Calculated properties

With DFT (PBE), we obtain for MoHfN<sub>2</sub> in P-6m2, hexagonal a V/N of 11 A^3/atom. With PBE+U, we obtain for TiHfPb<sub>2</sub>O<sub>6</sub> in Pmm2, orthorhombic (-0.8% equibiaxial strain in (001)) a m<sub>e</sub>* of 0.32 m_0. With DFT (PBE), we obtain for Y2CoP3 in P6/mmm a V/N of 18 A^3/atom. With DFT (PBE), we obtain for Mg5Zn3O8 in R3m (-0.5% biaxial strain in the (0001) plane) a strain energy of 0.655 meV per atom and a direction-averaged in-plane stress σ<sub>ip</sub> (positive for tension) of -1.816 GPa. With PBE+U, we obtain for V<sub>2</sub>AgKO<sub>6</sub> in C2/c, monoclinic a magnetic moment per atom of 0.0 μB/atom. With DFT (PBE), we obtain for SnTiSr<sub>2</sub>O<sub>6</sub> in P4/mmm, tetragonal (lattice parameters set to Ba<sub>2</sub>TiSnO<sub>6</sub> values) an average nearest-neighbor distance ⟨d<sub>NN</sub>⟩ of 2.181 Å and a ⟨d⟩ from the Sr site to its 12 NNs of 2.899 Å. Calculations on CuZnInSb2 in Pmmm (at 3 GPa) with PET-OMat-S (machine-learned potential) yield a V/N of 22 A^3/atom. Calculations on a free-standing 2D crystal of FeCr<sub>2</sub>InO<sub>4</sub>F<sub>4</sub> with DFT (PBE) (remark: not the ground state) yield a magnetic moment per atom of 0.9 μB/atom. With DFT (PBE), we obtain for Ba<sub>3</sub>AsPO<sub>8</sub> in R3m, rhombohedral (+3% [0001] uniaxial strain) a V/N of 16 A^3/atom. Calculations on Y<sub>3</sub>Si<sub>6</sub>N<sub>11</sub> in P4bm, tetragonal (-2% [001] uniaxial strain) with MACE-MPA-0+D3(BJ) (machine-learned potential) yield a V/N of 12 A^3/atom. Calculations on BaPbPI in Pmm2 (at 0.5 GPa) with DFT-LDA yield a V/N of 43 A^3/atom. Calculations on YF<sub>3</sub> in Fm-3m, cubic with DFT-LDA yield a directional harmonic mean hole mass ⟨1/m<sub>h</sub>*⟩⁻¹ of 2.181 m_0. Calculations on Au<sub>2</sub>Rb<sub>2</sub>I<sub>5</sub>Cl in Cm, monoclinic (-1% equibiaxial strain in (100)) with PET-OMat-S (machine-learned potential) yield a strain energy of 0.583 meV per atom and a direction-averaged in-plane stress σ<sub>ip</sub> (positive for tension) of -0.224 GPa. With DFT (PBE), we obtain for Al<sub>2</sub>GaAsSb<sub>2</sub> in P3m1, trigonal (-0.75% equibiaxial strain in (0001)) an ε<sub>⊥</sub> (normal to the (0001) plane) of 0.363 %. With GW (G0W0 from PBE), we obtain for NaSbSeTe in R3m, rhombohedral a calculated VBM–CBM gap of 1.3 eV. With DFT-LDA, we obtain for NaIO<sub>2</sub>F<sub>2</sub> in Cmcm, orthorhombic (remark: doubtful: it includes the strain energy of another functional's geometry) a formation energy per atom of -1.8 eV/atom. As measured, it has a formation enthalpy of -848.7 kJ/mol, or -1.466 eV/atom (298 K, solution calorimetry). Calculations on MoSeTe in P-6m2 (-2% biaxial strain in the (0001) plane) with DFT-LDA yield a V/N of 21 A^3/atom. With DFT (PBE), we obtain for TiZr<sub>2</sub>HfO<sub>8</sub> in P-42m, tetragonal (-0.75% equibiaxial strain in (001)) a V/N of 11 A^3/atom. With DFT (PBEsol), we obtain for a free-standing 2D crystal of MoWS<sub>4</sub> (lattice parameters set to WMoSe<sub>4</sub> values) an electron affinity (EA) of 4.8 eV. Calculations on Ga<sub>8</sub>Se<sub>5</sub>S<sub>3</sub> in P3m1, trigonal (-0.5% equibiaxial strain in (0001)) with PBE+D3(BJ) yield a V/N of 23 A^3/atom. Calculations on simple cubic Sn with r²SCAN+D3(BJ) yield a V/N of 28 A^3/atom. In experiments on Sn (I41/amd), the volume is 27.05 Å³/atom (diffraction). With DFT (PBEsol), we obtain for stishovite-type BeF<sub>2</sub> an average high-frequency dielectric constant of 2.300, a static refractive index n(0) averaged over directions of 1.517 and a linear birefringence (e-ray index minus o-ray index) of 0.013. In experiments on BeF2 (phase not stated), the refractive index is 1.328 (at 589 nm). With DFT (PBEsol), we obtain for ZnHgFeCr in P4mm, tetragonal (pressure: 6 GPa) (remark: not the ground state) a magnetic moment per atom of 1.3 μB/atom. With SevenNet-l3i5 (machine-learned potential), we obtain for ZnCdCu<sub>2</sub>O<sub>4</sub> in P4/mmm, tetragonal a V/N of 11 A^3/atom. Calculations on 2H-WTe<sub>2</sub> with rev-vdW-DF2 (remark: doubtful) yield a directional harmonic mean hole mass ⟨1/m<sub>h</sub>*⟩⁻¹ of 0.484 m_0. Calculations on CrNbCN in P3m1, trigonal with MACE-MPA-0 (machine-learned potential) yield a V/N of 10 A^3/atom. With DFT (r2SCAN), we obtain for TiHfCN in R-3m (+2% uniaxial strain along [11-20]) a calculated VBM–CBM gap of 0.0 eV. Calculations on CuPb<sub>2</sub>O<sub>2</sub>Cl<sub>2</sub> in I4/mmm, tetragonal (lattice parameters set to Ca<sub>2</sub>CuO<sub>2</sub>Cl<sub>2</sub> values) with rev-vdW-DF2 yield an average nearest-neighbor distance ⟨d<sub>NN</sub>⟩ of 2.354 Å and a ⟨d⟩ from the Pb site to its 4 NNs of 2.561 Å. With CHGNet 0.3.0 (machine-learned potential), we obtain for AlAgCo in P3m1, trigonal (+2.4% equibiaxial strain in (0001)) a V/N of 15 A^3/atom. With DFT (r2SCAN), we obtain for AgBi2Sb2 in P-3m1 (at 2 GPa) an average DOS within approximately ±0.2 eV of the Fermi level of 0.456 states/eV per atom. Calculations on ZrCe in R-3m, rhombohedral with DFT (PBEsol) yield a V/N of 24 A^3/atom. With PBE+D3(BJ), we obtain for ReMo<sub>2</sub>S<sub>5</sub>Se in P3m1, trigonal a V/N of 18 A^3/atom.